SrYCu<sub>2</sub>O<sub>5</sub> [P4/mmm] was studied in HSE06, where its calculated smallest direct gap equals 1.62 eV.

Al1 Cl5 [Cm] was studied in HSE06, where its calculated smallest direct gap equals 3.32 eV and its bandgap calculated with spin–orbit coupling (SOC) equals 3.28 eV.

Ca<sub>2</sub>MnTaO<sub>6</sub> [P-1] was studied in r²SCAN+U, where its calculated smallest direct gap equals 1.52 eV and its bandgap calculated with spin–orbit coupling (SOC) equals 1.46 eV.

Within HSE06, RbEuBr<sub>3</sub> [I4/mcm] is found to have a calculated smallest direct gap of 2.94 eV.

Sb<sub>4</sub>S<sub>5</sub>Cl<sub>2</sub> [Pnma] was studied in HSE06, where its calculated smallest direct gap equals 2.40 eV, its bandgap calculated with spin–orbit coupling (SOC) equals 2.35 eV and its calculated spin-orbit-corrected direct band-gap energy equals 2.35 eV.

Within HSE06, CoMn<sub>2</sub>Ti<sub>3</sub>(PO<sub>4</sub>)<sub>6</sub> [P1] is found to have a calculated smallest direct gap of 2.56 eV.

Within HSE06, SbBO3 [P-1] is found to have a calculated smallest direct gap of 4.23 eV, a bandgap calculated with spin–orbit coupling (SOC) of 3.95 eV and a calculated spin-orbit-corrected direct band-gap energy of 4.21 eV.

Within r²SCAN, B<sub>6</sub>O [Cmcm] is found to have a calculated smallest direct gap of 2.28 eV.

Within HSE06, TbY<sub>3</sub>S<sub>6</sub> [P2<sub>1</sub>/m] (remark: 4f levels left out) is found to have a calculated smallest direct gap of 1.95 eV.

Within r²SCAN, Ba2CdIrO6 [Fm-3m] is found to have a calculated smallest direct gap of 0.97 eV and a bandgap calculated with spin–orbit coupling (SOC) of 0.68 eV.

Within HSE06, NaTl<sub>2</sub>NpBr<sub>8</sub> [P2/m] is found to have a calculated smallest direct gap of 0.29 eV.

Within HSE06, Sn<sub>2</sub>O<sub>3</sub> [C2/m] is found to have a calculated smallest direct gap of 2.62 eV, a bandgap calculated with spin–orbit coupling (SOC) of 2.01 eV and a calculated spin-orbit-corrected direct band-gap energy of 2.61 eV.

Within r²SCAN+U, RbKUBr<sub>6</sub> [P-31c] is found to have a calculated smallest direct gap of 1.83 eV and a bandgap calculated with spin–orbit coupling (SOC) of 1.48 eV.

RbAm(CO<sub>3</sub>)<sub>2</sub> [C2/c] was studied in HSE06, where its calculated smallest direct gap equals 3.34 eV.

SbOSe [C2] was studied in HSE06, where its calculated smallest direct gap equals 2.03 eV, its bandgap calculated with spin–orbit coupling (SOC) equals 1.42 eV and its calculated spin-orbit-corrected direct band-gap energy equals 1.91 eV.

Within HSE06, CsTbMgTe<sub>3</sub> [Cmcm] (remark: 4f levels left out) is found to have a calculated smallest direct gap of 2.47 eV, a bandgap calculated with spin–orbit coupling (SOC) of 2.09 eV and a calculated spin-orbit-corrected direct band-gap energy of 2.21 eV.

Within HSE06, Na<sub>2</sub>HBO<sub>2</sub> [Cmcm] is found to have a calculated smallest direct gap of 6.24 eV and a bandgap calculated with spin–orbit coupling (SOC) of 6.18 eV.

Sr<sub>4</sub>F<sub>9</sub> [I4/mmm] was studied in r²SCAN, where its calculated smallest direct gap equals 0.34 eV.

Experimentally, La4Ti3O12 (R-3) has a band gap of 3.9 eV (powder, diffuse reflectance). Within r²SCAN, La4Ti3O12 [P-1] is found to have a calculated smallest direct gap of 3.74 eV.

KMg4Bi3 [P4/mmm] was studied in HSE06, where its calculated smallest direct gap equals 0.93 eV, its bandgap calculated with spin–orbit coupling (SOC) equals 0.31 eV and its calculated spin-orbit-corrected direct band-gap energy equals 0.44 eV.

Within HSE06, C<sub>18</sub>H<sub>14</sub>ClF<sub>3</sub>O<sub>2</sub> [P2<sub>1</sub>] is found to have a calculated smallest direct gap of 4.55 eV and a bandgap calculated with spin–orbit coupling (SOC) of 4.55 eV.

Within HSE06, NaTlNpF<sub>6</sub> [P-31c] is found to have a calculated smallest direct gap of 4.16 eV.

InCrVCl<sub>6</sub> [P312] was studied in HSE06, where its calculated smallest direct gap equals 1.75 eV.

CaIn<sub>2</sub>F<sub>8</sub> [C2/m] was studied in HSE06, where its calculated smallest direct gap equals 6.25 eV and its bandgap calculated with spin–orbit coupling (SOC) equals 6.04 eV.

K2TlVTe4 [I-42m] was studied in r²SCAN+rVV10, where its calculated smallest direct gap equals 0.87 eV and its bandgap calculated with spin–orbit coupling (SOC) equals 0.77 eV.

Within HSE06, Na<sub>2</sub>Sr<sub>3</sub>ThS<sub>6</sub> [C2/m] is found to have a calculated smallest direct gap of 3.77 eV, a bandgap calculated with spin–orbit coupling (SOC) of 3.50 eV and a calculated spin-orbit-corrected direct band-gap energy of 3.74 eV.

MnAs2O6 [P-31m] was studied in HSE06, where its calculated smallest direct gap equals 3.83 eV.

Within r²SCAN+rVV10, Rb<sub>2</sub>NiVS<sub>4</sub> [Fddd] is found to have a calculated smallest direct gap of 0.56 eV.

Within HSE06, YAgSn<sub>2</sub>Se<sub>4</sub> [P2/m] is found to have a calculated smallest direct gap of 1.03 eV, a bandgap calculated with spin–orbit coupling (SOC) of 0.89 eV and a calculated spin-orbit-corrected direct band-gap energy of 0.98 eV.

SrAsO3 [Cm] was studied in HSE06, where its calculated smallest direct gap equals 4.97 eV and its bandgap calculated with spin–orbit coupling (SOC) equals 4.45 eV.

anti-Ruddlesden-Popper Ca<sub>4</sub>P<sub>2</sub>O was studied in GW (G0W0 from r²SCAN), where its calculated smallest direct gap equals 2.89 eV, its Z<sub>VBM</sub> equals 0.76 and its Z(CBM) equals 0.79.

Experiment gives HoVO4 (I41/amd) a band gap of 3.79 eV (optical absorption). Within HSE06, scheelite HoVO<sub>4</sub> (remark: 4f levels left out) is found to have a calculated smallest direct gap of 4.32 eV.